{"formula": "Er4GdAl15", "sg": "R-3m", "xc": "PBE+U", "lattice parameter a [Å]": 6.087, "unit-cell parameter c [Å]": 35.84}
{"formula": "SnSi3C2Ge2", "sg": "Pmm2, #25", "case": "(001) biaxial strain, ε = +1.6%", "xc": "r2SCAN meta-GGA", "lattice parameter a [Å]": 3.447, "length of lattice vector b [Å]": 3.711, "unit-cell parameter c [Å]": 10.34, "volumetric mass density [g/cm³]": 4.673, "⟨dNN⟩ [Å]": 2.134, "d_min(Si–first shell) [Å]": 1.967}
{"formula": "As4S4TeSe", "sg": "Imm2, #44", "case": "under uniaxial strain of +3% in the [100] direction", "xc": "r²SCAN+D3(BJ)", "lattice parameter a [Å]": 6.484, "length of lattice vector b [Å]": 6.337, "unit-cell parameter c [Å]": 14.20, "volumetric mass density [g/cm³]": 3.611, "⟨dNN⟩ [Å]": 2.337, "d_min(As–first shell) [Å]": 2.264}
{"formula": "α-WP2", "case": "under uniaxial strain of -0.75% in the [100] direction", "expt.": "WP2 (alpha, monoclinic OsGe2-type, C2/m): a = 8.49, b = 3.162, c = 7.456 Å (single crystal, single-crystal X-ray diffraction, on the paper's own axes); unstrained WP2 (α, C2/m): density = 9.3 g/cm³", "xc": "GGA-PBEsol", "lattice parameter a [Å]": 8.398, "length of lattice vector b [Å]": 3.153, "unit-cell parameter c [Å]": 7.457, "volumetric mass density [g/cm³]": 9.458, "⟨dNN⟩ [Å]": 2.373, "d_min(P–first shell) [Å]": 2.179}
{"formula": "TiSnS3Se", "sg": "P3m1", "xc": "PBE+D3(BJ)", "lattice parameter a [Å]": 3.559, "unit-cell parameter c [Å]": 11.56, "volumetric mass density [g/cm³]": 4.475, "⟨dNN⟩ [Å]": 2.517}
{"formula": "MoCoSr2O6", "sg": "Fm-3m, #225", "case": "under 2 GPa pressure", "xc": "GGA-PBEsol", "remark": "doubtful", "lattice parameter a [Å]": 7.786, "volumetric mass density [g/cm³]": 5.996, "average Co-site bond length (6 nearest neighbors) [Å]": 1.981}
{"formula": "Cs3Sb", "sg": "Fm-3m", "case": "at 2 GPa", "expt.": "Cs3Sb (cubic, Fm-3m) at ambient pressure: density = 4.4 g/cm³", "xc": "DFT-LDA", "lattice parameter a [Å]": 8.493, "volumetric mass density [g/cm³]": 5.643, "⟨dNN⟩ [Å]": 3.678, "average Cs-site bond length (8 nearest neighbors) [Å]": 3.678}
{"formula": "Al2GaInN4", "sg": "Cm, #8", "case": "under uniaxial strain of +4.5% in the [001] direction", "xc": "GGA-PBE", "lattice parameter a [Å]": 12.05, "length of lattice vector b [Å]": 3.210, "unit-cell parameter c [Å]": 11.82, "volumetric mass density [g/cm³]": 4.909, "⟨dNN⟩ [Å]": 1.952, "d_min(Ga–first shell) [Å]": 1.927}
{"formula": "Ga5PAs4", "sg": "I-4, #82", "case": "(001) biaxial strain, ε = -1.5%", "xc": "GGA-PBE", "lattice parameter a [Å]": 8.873, "unit-cell parameter c [Å]": 5.769, "volumetric mass density [g/cm³]": 4.966, "⟨dNN⟩ [Å]": 2.427, "d_min(As–first shell) [Å]": 2.466, "distance from As to its farthest first-shell neighbor [Å]": 2.475}
{"formula": "ZnIn2O4", "sg": "Pnma", "case": "+1.2% uniaxial strain along [100]", "xc": "GGA-PBEsol", "lattice parameter a [Å]": 10.55, "length of lattice vector b [Å]": 3.280, "unit-cell parameter c [Å]": 10.44, "volumetric mass density [g/cm³]": 6.601, "⟨dNN⟩ [Å]": 2.007, "d_min(O–first shell) [Å]": 1.853}
{"formula": "WTaN2", "sg": "P3m1, #156", "case": "(0001) biaxial strain, ε = +4.5%", "xc": "GGA-PBE", "lattice parameter a [Å]": 3.202, "unit-cell parameter c [Å]": 5.939, "volumetric mass density [g/cm³]": 12.37, "⟨dNN⟩ [Å]": 1.973, "d_min(Ta–first shell) [Å]": 1.981, "distance from Ta to its farthest first-shell neighbor [Å]": 2.081}
{"formula": "GaB5N4P2", "sg": "Amm2, #38", "xc": "PBE+D3(BJ)", "lattice parameter a [Å]": 6.556, "length of lattice vector b [Å]": 2.820, "unit-cell parameter c [Å]": 15.11, "volumetric mass density [g/cm³]": 2.874, "⟨dNN⟩ [Å]": 1.571, "d_min(P–first shell) [Å]": 1.725}